First-principles data

formula  space group  theory  V/N [Å3/atom]  measured
Sn2GeSi  P3m1  DFT (r2SCAN)  28  -
YAl3O6  R3  AM05  10  -
IrPtSi2  P21/m  MACE-MPA-0 (machine-learned potential)  15  -
AlCu  P4/mmm  PET-OMAD-S (machine-learned potential)  13  AlCu (C2/m): volume 14.03 Å³/atom (diffraction)
MgCdSSe  P3m1  DFT (PBE)  26  -
SnGe2S6  C2  MACE-MPA-0+D3(BJ) (machine-learned potential)  24  -
Ni2Pt2GeSi3  Pm  DFT (PBE)  14  -
Al2SiO5  Cmcm  DFT (PBEsol)  9  Al2SiO5 (P-1): volume 9.14 Å³/atom (diffraction)
B3 zinc oxide  -  DFT (PBE)  12  ZnO (P63mc): volume 11.90 Å³/atom (293 K, diffraction)
Te2Se  C2  r²SCAN+D3(BJ)  31  -
Cu2HfP2  P-3m1  SevenNet-0 (machine-learned potential)  15  -
Ag4AuCuSn6  R-3  DFT (r2SCAN)  22  -